First-principles data

Experiment gives CsPbBr3 (Pnma) a static permittivity of 20.5 (MHz dielectric measurement). HSE06+D3 predicts that orthorhombic CsPbBr3 [Pnma] has a total (electronic + ionic) dielectric constant of 17.6. HSE gives triphylite (lithium iron(II) phosphate) a total (electronic + ionic) dielectric constant of 8.8. When CaCO3 (R-3c) is measured, the static permittivity is 8 (calcite, typical rounded value, at MHz to GHz). r²SCAN0 gives calcite CaCO3 [R-3c] a total (electronic + ionic) dielectric constant of 7.8. PBEsol+U predicts that spinel cadmium dichromium tetraoxide (remark: on the crystal relaxed again in that) has a total (electronic + ionic) dielectric constant of 10.4. Measurements on CaO (Fm-3m) find a static permittivity of 11.8 (283 K, dielectric measurement at 2 MHz). PBE+D3 predicts that rock salt burnt lime has a total (electronic + ionic) dielectric constant of 15.3. In the lab, CdCr2Se4 (Fd-3m) shows a static permittivity of 14.2 (spinel, 295 K). r²SCAN+rVV10, with HSE06's ε∞ predicts that cadmium selenochromite spinel has a total (electronic + ionic) dielectric constant of 11.2. Measurements on ZnO (P63mc) find a static permittivity of 8.33. B3LYP predicts that wurtzite zinc monoxide has a total (electronic + ionic) dielectric constant of 8.8. Measurements on NiO (Fm-3m) find a static permittivity of 11.9 (bulk). HSE06+D3 predicts that NiO [Fm-3m] (remark: D3 may have made this false) has a total (electronic + ionic) dielectric constant of 11.8. When Ca2AlNbO6 (P21/c) is measured, the static permittivity is 30 (dielectric resonator). r²SCAN gives Ca2AlNbO6 [P21/c] a total (electronic + ionic) dielectric constant of 23.5. Measurements on CaGa2O4 (phase not stated) find a static permittivity of 10.6 (ceramic, microwave frequency, sintered at 1275 C). r²SCAN+D4 predicts that CaGa2O4 (monocalcium gallate) [Pna21, No. 33] has a total (electronic + ionic) dielectric constant of 11.6. In the lab, ZnGa2O4 (Fd-3m) shows a static permittivity of 10.5 (microwave Hakki-Coleman resonator). HSE06+D3 gives spinel zinc gallium oxide [Fd-3m, No. 227] a total (electronic + ionic) dielectric constant of 10.0. Experiment gives Ca4GdO(BO3)3 (Cm) a static permittivity of 9.4 (along a, capacitance at 100 kHz). BLYP gives Ca4GdO(BO3)3 [Cm] a total (electronic + ionic) dielectric constant of 12.0. revPBE+D3 gives BaZnP2O7 [P-1] a total (electronic + ionic) dielectric constant of 9.8. Measurements on ZnWO4 (P2/c) find a static permittivity of 16.6. r²SCAN+D3 gives monoclinic zinc tungsten oxide a total (electronic + ionic) dielectric constant of 17.4. Experimentally, Ba2ZnSi2O7 (C2/c) has a static permittivity of 8.09 (polycrystal, microwave measurement at 12.5 GHz). HSEsol gives Ba2ZnSi2O7 [C2/c, No. 15] a total (electronic + ionic) dielectric constant of 9.0. When BaY2ZnO5 (Pnma) is measured, the static permittivity is 15.4 (ceramic, microwave frequency). r²SCAN+D3 predicts that BaY2ZnO5 [Pnma, No. 62] has a total (electronic + ionic) dielectric constant of 18.6. r²SCAN0 predicts that α-germanium(II) selenide has a total (electronic + ionic) dielectric constant of 14.3. In experiments on LaPO4 (P21/c), the static permittivity is 11.1 (ceramic, microwave frequency). LDA gives LaPO4 [P21/c] a total (electronic + ionic) dielectric constant of 12.0. Measurements on BiB3O6 (C2) find a static permittivity of 13.8 (α, single crystal, 298 K, component eps33, constant stress). HSE predicts that alpha-BIBO has a total (electronic + ionic) dielectric constant of 7.9. When FeS2 (Pa-3) is measured, the static permittivity is 24.11. HSEsol predicts that pyrite ferrous disulfide [Pa-3, No. 205] has a total (electronic + ionic) dielectric constant of 11.4. When CoNb2O6 (Pbcn) is measured, the static permittivity is 20.5 (ceramic, at microwave frequency). revPBE+D3 predicts that columbite cobalt(II) niobate (remark: D3 may have made this false) has a total (electronic + ionic) dielectric constant of 29.4. revPBE+D3 gives ordered scheelite-type bismuth iron molybdate (remark: D3 may have made this false) a total (electronic + ionic) dielectric constant of 26.9. Experiment gives GaAs (F-43m) a static permittivity of 12.9 (zincblende). HSEsol predicts that zinc-blende GaAs [F-43m] has a total (electronic + ionic) dielectric constant of 12.7. PBE0 gives TlTiO(PO4) [Pna21] a total (electronic + ionic) dielectric constant of 21.9.